DFT results

HSE06+D3 run on C2HgN2Se2 [C2/m], at 0.5 GPa finished: calculated band gap = 2.88 eV
r2SCAN-L run on hexagonal close-packed aluminum finished: calculated band gap = 0.00 eV [measured: Al (Fm-3m): band gap 0 eV (a metal, no gap)]
DFT-LDA run on ScGe₂ (scandium digermanide) [Cmcm] finished: calculated band gap = 0.00 eV [measured: band gap 0 eV (a metal, no gap)]
PBEsol+DMFT run on Mn-Fe-Co-Pt compound MnFe₃Co₃Pt [Pmm2], +0.8% biaxial strain in the (010) plane finished: calculated band gap = 0.00 eV
HSE06 hybrid DFT run on scandium rhodium silver boride Sc₂Rh₄Ag₂B [I4/mmm], on the lattice of Sc2Rh4Cu2B finished: calculated band gap = 0.00 eV
HSE12 run on strontium calcium phosphide SrCaP₄ [C2], at 2 GPa finished: calculated band gap = 0.00 eV
DFT (PBEsol) run on Hf-Mn-Pd compound Hf₃Mn₂Pd [P4/mmm], -1% biaxial strain in the (110) plane finished: calculated band gap = 0.00 eV
DFT-LDA run on cesium yttrium sulfide CsY₅S₈ [C2/m], -3.6% biaxial strain in the (001) plane, other dimensions held finished: calculated band gap = 1.78 eV